| Crystal | Symmetry | Functional | Remark | Atomic volume [Å^3/atom] | experiment |
|---|---|---|---|---|---|
| sphalerite-type CdSe | - | DFT (LDA) | - | 27.4 | CdSe (P63mc): volume 28.05 Å³/atom (diffraction) |
| Sn₃Ge₄C | P-43m | DFT-PBEsol | - | 23.6 | - |
| Au₄Al₅Ga₃ | P-43m | MACE-MPA-0 (machine-learned potential) | - | 18.9 | - |
| AlCl₃ | C2/m | PBE+D3(BJ) | - | 22.3 | volume 22.09 Å³/atom (diffraction) |
| TaAl12 | Im-3 | DFT-PBE | - | 17.3 | - |
| fcc Co | - | DFT-PBEsol | - | 10.4 | volume 11.13 Å³/atom (diffraction) |
| NbS₂Cl₂ | C2/m | PBE+D3(BJ) | - | 21.0 | volume 21.90 Å³/atom (diffraction) |
| ZrSSe | P3m1 | PBE+D3(BJ) | - | 23.1 | - |
| C14 Laves phase NbFe₂ | - | DFT-PBEsol | doubtful | 12.4 | - |
| GeSnO₄ | P2₁ | MACE-MPA-0 (machine-learned potential) | - | 18.2 | - |
| InGa₂Sn₃ | I-4m2 | PET-OMAD-S (machine-learned potential) | - | 23.9 | - |
| Pt | Fm-3m | DFT (LDA) | - | 14.7 | volume 15.09 Å³/atom (diffraction) |
| Pt2Mo-type VNi₂ | Immm | MEAM (force field) | doubtful: it relaxed to a cell whose proportions differ from the given one's by over 8% | 12.1 | volume 11.57 Å³/atom (diffraction) |
| Ag | R-3m | SCC-DFTB (tight binding) | - | 19.3 | Ag (Fm-3m): volume 17.05 Å³/atom (293 K, diffraction) |
| Ba₂BiSb₂ | Immm | DFT-PBEsol | - | 35.8 | volume 36.55 Å³/atom (293 K, diffraction) |
| zinc-blende InN | - | PET-OMAD-S (machine-learned potential) | - | 15.5 | InN (P63mc): volume 15.39 Å³/atom (diffraction) |
| hcp Cu | P63/mmc | EAM (force field) | - | 11.8 | Cu (Fm-3m): volume 11.81 Å³/atom (diffraction) |
| RuCoSi₂ | P2₁ | SevenNet-l3i5 (machine-learned potential) | - | 12.2 | - |
| Cu2MnPtS4 | Fmm2 | DFT-PBEsol | - | 17.3 | - |
| GaAl₃As₄ | R3m | DFT (LDA) | - | 22.3 | - |
| AgPt | P4/mmm | PET-OMAD-S (machine-learned potential) | - | 15.7 | - |
| LaNi2P2 | I4/mmm | DFT-PBEsol | - | 14.9 | volume 15.47 Å³/atom (diffraction) |
| K₂SnO₃ | Pnma | DFT (LDA) | - | 16.5 | volume 17.66 Å³/atom (diffraction) |
| CdCl2 | R-3m | PBE+D3(BJ) | - | 25.0 | volume 24.94 Å³/atom (diffraction) |
| cubic GaP | - | DFT-PBEsol | - | 20.1 | volume 20.24 Å³/atom (diffraction) |
| SnGe₃ | P-4m2 | DFT-PBE | - | 26.9 | - |
| CdZnS₂ | P3m1 | Stillinger-Weber (force field) | - | 22.1 | - |
| L12 Ni₃Fe | - | DFT-PBEsol | - | 10.6 | volume 11.14 Å³/atom (diffraction) |
| Fe₂CoAl | P4/mmm | EAM (force field) | doubtful: it relaxed to a cell whose proportions differ from the given one's by over 8% | 12.4 | - |
| YAlO₃ | R-3c | SevenNet-0 (machine-learned potential) | - | 10.4 | YAlO3 (P63/mmc): volume 12.34 Å³/atom (diffraction) |
| Se | C2 | PET-MAD-S 1.6 (machine-learned potential) | - | 31.2 | Se (P21/c): volume 28.47 Å³/atom (173 K, diffraction) |
| Co₂Ni₂AsP₃ | Pmm2 | DFT-PBEsol | - | 12.3 | - |